Simulation summary

## Na8P2O9 [R-3]
a learned potential, on a structure that the potential relaxed and DFT didn't results
MLIP-relaxed volume (no DFT relaxation): 14.02 Å³ per atom
MLIP formation energy (MLIP-relaxed structure, no DFT relaxation): -2.213 eV per atom
MLIP energy above competing phases (MLIP-relaxed structure, no DFT relaxation): 98 meV/atom

## MnSb2S4 [P2_1/m]
a learned potential, on a structure that the potential relaxed and DFT didn't results
MLIP-relaxed volume (no DFT relaxation): 22.44 Å³ per atom
MLIP formation energy (MLIP-relaxed structure, no DFT relaxation): -0.473 eV per atom
MLIP energy above competing phases (MLIP-relaxed structure, no DFT relaxation): 79 meV/atom
lab value: MnSb2S4 (Pnma): volume = 22.45 Å³/atom (diffraction)

## LiSi2BN4 [Pc]
a learned potential, on a structure that the potential relaxed and DFT didn't results
MLIP-relaxed volume (no DFT relaxation): 8.28 Å³ per atom
MLIP formation energy (MLIP-relaxed structure, no DFT relaxation): -1.140 eV per atom
MLIP energy above competing phases (MLIP-relaxed structure, no DFT relaxation): 166 meV/atom

## YCo3Ni2 [P6/mmm]
a learned potential, on a structure that the potential relaxed and DFT didn't results
MLIP-relaxed volume (no DFT relaxation): 13.58 Å³ per atom
MLIP formation energy (MLIP-relaxed structure, no DFT relaxation): -0.197 eV per atom
MLIP energy above competing phases (MLIP-relaxed structure, no DFT relaxation): 39 meV/atom

## V2FeSi2 [Immm]
a learned potential, on a structure that the potential relaxed and DFT didn't results
MLIP-relaxed volume (no DFT relaxation): 12.66 Å³ per atom
MLIP formation energy (MLIP-relaxed structure, no DFT relaxation): -0.337 eV per atom
MLIP energy above competing phases (MLIP-relaxed structure, no DFT relaxation): 157 meV/atom

## Na2ZnAl2O5 [C2/m]
a learned potential, on a structure that the potential relaxed and DFT didn't results
MLIP-relaxed volume (no DFT relaxation): 9.37 Å³ per atom
MLIP formation energy (MLIP-relaxed structure, no DFT relaxation): -2.664 eV per atom
MLIP energy above competing phases (MLIP-relaxed structure, no DFT relaxation): 55 meV/atom

## Sr3N2 [Immm]
a learned potential, on a structure that the potential relaxed and DFT didn't results
MLIP-relaxed volume (no DFT relaxation): 24.22 Å³ per atom
MLIP formation energy (MLIP-relaxed structure, no DFT relaxation): -0.523 eV per atom
MLIP energy above competing phases (MLIP-relaxed structure, no DFT relaxation): 78 meV/atom
lab value: Sr3N2 (phase not stated): formation enthalpy = -394 kJ/mol (298 K)

## Rh3BeAl3 [R-3]
a learned potential, on a structure that the potential relaxed and DFT didn't results
MLIP-relaxed volume (no DFT relaxation): 12.60 Å³ per atom
MLIP formation energy (MLIP-relaxed structure, no DFT relaxation): -0.883 eV per atom
MLIP energy above competing phases (MLIP-relaxed structure, no DFT relaxation): 130 meV/atom

## MgNiGe [P4_122]
a learned potential, on a structure that the potential relaxed and DFT didn't results
MLIP-relaxed volume (no DFT relaxation): 14.75 Å³ per atom
MLIP formation energy (MLIP-relaxed structure, no DFT relaxation): -0.297 eV per atom
MLIP energy above competing phases (MLIP-relaxed structure, no DFT relaxation): 78 meV/atom
lab value: MgNiGe (Pnma): volume = 15.25 Å³/atom (293 K, diffraction)

## GdPd6AgGe [F-43m]
a learned potential, on a structure that the potential relaxed and DFT didn't results
MLIP-relaxed volume (no DFT relaxation): 16.98 Å³ per atom
MLIP formation energy (MLIP-relaxed structure, no DFT relaxation): -0.458 eV per atom
MLIP energy above competing phases (MLIP-relaxed structure, no DFT relaxation): 160 meV/atom

## Ca3ScPd12Ge2 [R-3m]
a learned potential, on a structure that the potential relaxed and DFT didn't results
MLIP-relaxed volume (no DFT relaxation): 17.34 Å³ per atom
MLIP formation energy (MLIP-relaxed structure, no DFT relaxation): -0.703 eV per atom
MLIP energy above competing phases (MLIP-relaxed structure, no DFT relaxation): 43 meV/atom

## AlB3O6 [C2/c]
a learned potential, on a structure that the potential relaxed and DFT didn't results
MLIP-relaxed volume (no DFT relaxation): 9.07 Å³ per atom
MLIP formation energy (MLIP-relaxed structure, no DFT relaxation): -2.842 eV per atom
MLIP energy above competing phases (MLIP-relaxed structure, no DFT relaxation): 62 meV/atom